DFT results

formula  space group  system  theory  average volume per atom [A^3/atom]  expt.
FeZnO₂  No. 29  -  r2SCAN+U  12  -
Mg3NTe2  P4/nmm  -  r2SCAN+rVV10  22  -
ZnLaSiSb  No. 1  -  r2SCAN+rVV10  26  -
Th₂CrN₃  No. 71  -  DFT (r2SCAN)  15  -
ThO2  Fm-3m  -  DFT (r2SCAN)  15  volume 14.63 Å³/atom (diffraction)
CoLa₂SrO₆  No. 36  -  r2SCAN+U  16  -
TaSnAlO₆  No. 60  -  r2SCAN+rVV10  11  -
HfRhAg₂O₅  No. 1  -  DFT (r2SCAN)  13  -
NH4CrCl3  Cc  -  r2SCAN+rVV10  14  -
PdV₃Sb₃  No. 4  -  r2SCAN+rVV10  19  -
PtNiS₂  No. 1  -  r2SCAN+rVV10  16  -
NiFe₃Y₆  No. 38  -  DFT (r2SCAN)  24  -
Co₈B  No. 225  -  DFT (r2SCAN)  10  -
In₄B  No. 12  -  DFT (r2SCAN)  23  -
MoTe₃  No. 2  spin polarization neglected  r2SCAN+rVV10  29  -
GaLuO  No. 147  -  DFT (r2SCAN)  16  -
W3Ru3Cd  Cm  -  DFT (r2SCAN)  16  -
PtGaTaTe5  P21/m  no spin  r2SCAN+rVV10  27  -
GeAs₂Se₅  No. 5  -  r2SCAN+rVV10  26  -
Hg₅Pd₃Te  No. 115  -  r2SCAN+rVV10  22  -
Ta₂SnSrO₇  No. 46  -  hybrid DFT (HSE06)  14  -
rock-salt thorium monocarbide  -  -  DFT (r2SCAN)  19  -
VZnC  P4/nmm  -  DFT (r2SCAN)  11  -
Mo₂ZrO₆  No. 60  -  DFT (r2SCAN)  11  -
In2NbO3  P21/c  -  DFT (r2SCAN)  17  -
V₂PdMgO₆  No. 1  -  r2SCAN+U  12  -
HfNiBeS₄  No. 62  spin polarization neglected  r2SCAN+rVV10  18  -
CaCrO3  Pnma  -  r2SCAN+U  10  -
NiBi₂SiS₆  No. 14  -  r2SCAN+rVV10  22  -
AgMnSe₂O₈  No. 2  -  hybrid DFT (HSE06)  14  -
SnGa₂Fe  No. 123  -  DFT (r2SCAN)  19  -
Ru₂Sc₂Ba₅O₁₃  No. 63  -  DFT (r2SCAN)  14  -